formula; space group; case; method; remark; result; experiment
tetragonal TiWCu intermetallic; I4mm; -; SevenNet-l3i5 (machine-learned potential); doubtful: it relaxed to a cell whose proportions differ from the given one's by over 8%; "elastic stiffness c44 70.32 GPa; Voigt-Reuss-Hill Poisson ratio ν_VRH 0.342; polycrystalline longitudinal sound velocity 4.027 km/s; S-wave velocity of the polycrystalline material 1.972 km/s; elastic Debye temperature θD 268.4 K"; -
rhombohedral GaAuBi2 intermetallic; R3m; at 3 GPa; r²SCAN-L; -; "average DOS within approximately ±0.2 eV of the Fermi level 0.477 states/eV per atom; mean Fermi speed 6.250 10⁵ m/s"; -
trigonal Al3As2Sb; P31m; -; DFT-r2SCAN; -; "softest optical mode frequency at q = 0 (negative if unstable) 66.17 cm-1; direction-averaged lattice contribution to the thermal conductivity at 300 K 37.17 W/mK; lattice thermal conductivity perpendicular to the c axis at 300 K 38.21 W/mK; lattice thermal conductivity parallel to c (300 K) 35.08 W/mK; mean phonon thermal conductivity κph at 300 K, excluding phonon-isotope scattering 37.83 W/mK"; -
cubic RhAsSe; P2_13; -; DFT-HSE06; -; theoretical band gap Eg 1.52 eV; -
D022 NbPd3; I4/mmm; -1.5% biaxial strain in the (110) plane; DFT-PBEsol; -; volume 14.7 A^3/atom; unstrained NbPd3 (I4/mmm): volume 14.90 Å³/atom (diffraction)
monoclinic Zr3Au6Fe2Co intermetallic; C2/m; -; BEEF-vdW; -; volume 17.0 A^3/atom; -
orthorhombic SbInO3; Pnma; -; r²SCAN+D4; doubtful: it includes the strain energy of another functional's geometry; formation enthalpy -1.56 eV/atom; -
BiMoN3; Cmcm; -; DFT-r2SCAN; doubtful: two programs disagree under PBEsol; formation enthalpy 0.14 eV/atom; -
LuTaO4; P2/c; +2.4% uniaxial strain along [010]; DFT-HSE06; -; "longest Lu bond length in the first coordination shell 3.104 Å; mean ε_trans -0.478 %"; -
tetragonal Fr2K2OCl2; I4/mmm; -; optPBE-vdW; -; formation enthalpy -1.75 eV/atom; -
monoclinic Cd3Hg3Se2TeS3; Cm; -; rev-vdW-DF2; doubtful: it includes the strain energy of another functional's geometry; mixing enthalpy with respect to Cm Cd3Hg3Se2Te4 and Cm Cd3Hg3Se2S4 15.00 meV atom⁻¹; -
V3Zn6Al2Ga; C2/m; at 6 GPa; PET-OMAD-S (machine-learned potential); -; softest optical mode frequency at q = 0 (negative if unstable) 120.7 cm-1; -
RuAl2; Fddd; +0.5% biaxial strain in the (100) plane; HSEsol; -; "theoretical smallest direct gap 1.754 eV; energy difference ΔE with respect to the unstrained lattice 0.837 meV atom⁻¹; average in-plane stress (tensile positive) 2.175 GPa"; -
Ga2CS; I-42d; -3.6% biaxial strain in the (100) plane, other dimensions held; HSEsol; -; theoretical smallest direct gap 2.180 eV; -
Cd2SiGeP2Bi2; C2; -; DFT (LDA); -; volume 26.1 A^3/atom; -
Be3Zn3S5Se; P3m1; -; DFT-PBEsol; -; static dielectric constant κ 8.4; -
orthorhombic Au3Zn2Al intermetallic; Cmmm; at 7.5 GPa; DFT-PBEsol; -; average DOS within approximately ±0.2 eV of the Fermi level 0.204 states/eV per atom; -
tetragonal Ta3Cr intermetallic; P4/mmm; on the lattice of Ta3W; DFT-PBEsol; -; "average DOS within approximately ±0.2 eV of the Fermi level 1.359 states/eV per atom; mean Fermi speed 4.427 10⁵ m/s; maximum atom-resolved spin moment 0.000 Bohr magnetons"; -
theta-aluminium oxide; -; -0.5% uniaxial strain along [010]; DFT-PBEsol; -; static dielectric constant κ 8.8; unstrained Al2O3 (phase not stated): static permittivity 10 (alumina)
AgAl7; Cmmm; -; DFT (LDA); -; theoretical band gap Eg 0.00 eV; -
HgBr3; C2; -; MS-PBEl; doubtful: it relaxed to a cell whose proportions differ from the given one's by over 8%; formation enthalpy -0.36 eV/atom; -
trigonal ordered Mg0.5Zn0.5MoN2; P-3m1; -; PET-OMat-S (machine-learned potential); -; "elastic stiffness c44 60.23 GPa; Voigt-Reuss-Hill Poisson ratio ν_VRH 0.292; polycrystalline longitudinal sound velocity 7.613 km/s; S-wave velocity of the polycrystalline material 4.128 km/s; elastic Debye temperature θD 635.9 K"; -
orthorhombic ScWB2 (scandium tungsten boride); Amm2; -; DFT-PBEsol; -; compression modulus 226 GPa; -
trigonal discandium carbide (Sc2C); P-3m1; -; DFT-r2SCAN; -; softest optical mode frequency at q = 0 (negative if unstable) 203.9 cm-1; -